First-principles data

r2SCAN predicts that GeSi35C36 (P3m1) has a modulus of rigidity of 199 GPa and an E-modulus of 461 GPa.
r2SCAN gives LiZn2AlTe4 (I-42m) a modulus of rigidity of 20 GPa and an E-modulus of 51 GPa.
r2SCAN predicts that ordered In1.75Ga0.25O3 (#15) has a modulus of rigidity of 68 GPa and an E-modulus of 179 GPa.
Experimentally, TaN (hexagonal) has a Young's modulus of 590 GPa. r2SCAN predicts that θ-TaN (P-6m2) has a modulus of rigidity of 258 GPa and an E-modulus of 624 GPa.
PBEsol gives Pd2PtAl6 (#71) a modulus of rigidity of 38 GPa and an E-modulus of 103 GPa.
r2SCAN+rVV10 gives La12PtBi6Se5 (#12) a modulus of rigidity of 30 GPa and an E-modulus of 77 GPa.
r2SCAN+rVV10 predicts that Cs3TlCl4 (#123) has a modulus of rigidity of 13 GPa and an E-modulus of 33 GPa.
r2SCAN gives V2Al5Ge (#123) a modulus of rigidity of 99 GPa and an E-modulus of 234 GPa.
r2SCAN+U predicts that AuWSbO6 (#5) has a modulus of rigidity of 20 GPa and an E-modulus of 55 GPa.
r2SCAN predicts that CuScTi2S6 (#141) has a modulus of rigidity of 36 GPa and an E-modulus of 94 GPa.
r2SCAN gives NaB3As (#164) a modulus of rigidity of 38 GPa and an E-modulus of 92 GPa.
r2SCAN gives CeY3N4 (#221) a modulus of rigidity of 112 GPa and an E-modulus of 271 GPa.
r2SCAN predicts that Cs2GeSb2 (#72) has a modulus of rigidity of 5 GPa and an E-modulus of 14 GPa.
PBEsol predicts that Sc3CO2 (#12) has a modulus of rigidity of 132 GPa and an E-modulus of 318 GPa.
r2SCAN gives CsSbSe2 (C2/c) a modulus of rigidity of 4 GPa and an E-modulus of 10 GPa.
r2SCAN predicts that Li17MnTiTa17O36 (#8) has a modulus of rigidity of 117 GPa and an E-modulus of 288 GPa.
r2SCAN gives C4A3 (#217) a modulus of rigidity of 35 GPa and an E-modulus of 95 GPa.
r2SCAN+rVV10 predicts that wolframite-type nickel(II) molybdate has a modulus of rigidity of 55 GPa and an E-modulus of 150 GPa.
r2SCAN gives Ni3Ga2Te2 (#166) a modulus of rigidity of 21 GPa and an E-modulus of 54 GPa.
In experiments on MoN (P63mc), the shear modulus is 190 GPa (ultrasonic sound velocities). PBEsol gives MoN (Pm-3m) a modulus of rigidity of 205 GPa and an E-modulus of 511 GPa.
r2SCAN gives SrTa2As2O9 (R-3m) a modulus of rigidity of 33 GPa and an E-modulus of 79 GPa.
r2SCAN+rVV10 gives RbTi6Cl7 (P3) a modulus of rigidity of 12 GPa and an E-modulus of 32 GPa.
r2SCAN gives YbAgGa2 (#62) a modulus of rigidity of 44 GPa and an E-modulus of 110 GPa.
r2SCAN+rVV10 predicts that LaBr2Cl (#11) has a modulus of rigidity of 18 GPa and an E-modulus of 46 GPa.